Simulation summary

MgRh$_{3}$Ti$_{2}$ (P4/mmm) was studied in r2SCAN, where its heat of formation equals -0.8 eV atom⁻¹.

Ca3Mg4In4 (Immm) was studied in r2SCAN, where its heat of formation equals -0.4 eV atom⁻¹.

Fe$_{8}$Hf$_{3}$Mn (R3m) was studied in r2SCAN, where its heat of formation equals -0.2 eV atom⁻¹.

MgPt$_{2}$SnSr (I$\bar{4}$m2) was studied in r2SCAN, where its heat of formation equals -0.9 eV atom⁻¹.

Within r2SCAN+rVV10, C₁₆H₁₅AgN₄O₃S (P1̄) is found to have a heat of formation of -0.1 eV atom⁻¹.

Ca$_{2}$FeO$_{6}$W (P$\bar{1}$) was studied in r2SCAN+U, where its heat of formation equals -2.6 eV atom⁻¹.

Cr$_{2}$MnO$_{8}$Sr (P$\bar{3}$m1) was studied in r2SCAN+U, where its heat of formation equals -2.2 eV atom⁻¹.

C$_{16}$H$_{16}$ClNO$_{3}$ (P2$_{1}$) was studied in r2SCAN+rVV10, where its heat of formation equals -0.1 eV atom⁻¹.

Within r2SCAN+rVV10, HSeTeV (R3m) is found to have a heat of formation of -0.5 eV atom⁻¹.

Within r2SCAN, Li4SnSe4 (Pnma) is found to have a heat of formation of -1.1 eV atom⁻¹.

Within r2SCAN+U, Br$_{5}$Ce$_{4}$Re (C2/m) is found to have a heat of formation of -1.6 eV atom⁻¹.

B$_{6}$Ni$_{20}$Zr$_{3}$ (Fm$\bar{3}$m) was studied in r2SCAN, where its heat of formation equals -0.4 eV atom⁻¹.

Zr₄GeC₂S (P6̄m2) was studied in r2SCAN, where its heat of formation equals -1.2 eV atom⁻¹.

Within r2SCAN, Ca$_{2}$GeZn (P2$_{1}$/m) is found to have a heat of formation of -0.6 eV atom⁻¹.

Within r2SCAN, ZrTiO4 (P1) is found to have a heat of formation of -3.5 eV atom⁻¹. In the lab, ZrTiO4 (alloy, Pbcn) shows a formation enthalpy of -2024 kJ/mol, or -3.497 eV/atom (298 K, oxide-melt solution calorimetry).

B$_{2}$Fe$_{5}$Ti$_{2}$V (P4/mbm) was studied in r2SCAN, where its heat of formation equals -0.3 eV atom⁻¹.

Within r2SCAN, Ba2Ag6AuZn (C2/m) is found to have a heat of formation of -0.2 eV atom⁻¹.

FrH$_{4}$Rh (C2/c) was studied in r2SCAN, where its heat of formation equals -0.2 eV atom⁻¹.

BP$_{2}$Ti$_{6}$ (P$\bar{6}$2m) was studied in r2SCAN, where its heat of formation equals -1.0 eV atom⁻¹.

LaMg$_{4}$Ru (Pmma) was studied in r2SCAN, where its heat of formation equals -0.2 eV atom⁻¹.

Within r2SCAN, AgSc$_{2}$Sn (Fm$\bar{3}$m) is found to have a heat of formation of -0.5 eV atom⁻¹.

Al$_{2}$Ga$_{4}$Sn (P$\bar{1}$) was studied in r2SCAN, where its heat of formation equals 0.1 eV atom⁻¹.

Within r2SCAN+rVV10, Ca$_{4}$Te$_{5}$Y (I4/mmm) is found to have a heat of formation of -1.8 eV atom⁻¹.

Within r2SCAN, FeRu$_{3}$Zr$_{4}$ (P4/mmm) is found to have a heat of formation of -0.5 eV atom⁻¹.

Within r2SCAN, Sc3Fe7Co2 (R-3m) is found to have a heat of formation of -0.1 eV atom⁻¹.

Na$_{4}$S$_{8}$TbY$_{3}$ (R$\bar{3}$m) was studied in r2SCAN, where its heat of formation equals -2.1 eV atom⁻¹.

As$_{4}$Ba$_{3}$Pd$_{4}$ (Pmmm) was studied in r2SCAN, where its heat of formation equals -1.0 eV atom⁻¹.

MoTi$_{2}$Zr (P4/mmm) was studied in r2SCAN, where its heat of formation equals 0.0 eV atom⁻¹.

La4Co3Ge8 (Pmm2) was studied in r2SCAN, where its heat of formation equals -0.7 eV atom⁻¹.

Br$_{8}$CdCsMn$_{2}$ (P$\bar{3}$) was studied in r2SCAN+U+rVV10, where its heat of formation equals -1.2 eV atom⁻¹.

Fr$_{2}$I$_{6}$Zr (Fm$\bar{3}$m) was studied in r2SCAN+rVV10, where its heat of formation equals -1.5 eV atom⁻¹.

C$_{2}$MgO$_{6}$Ra (R$\bar{3}$m) was studied in r2SCAN, where its heat of formation equals -2.3 eV atom⁻¹.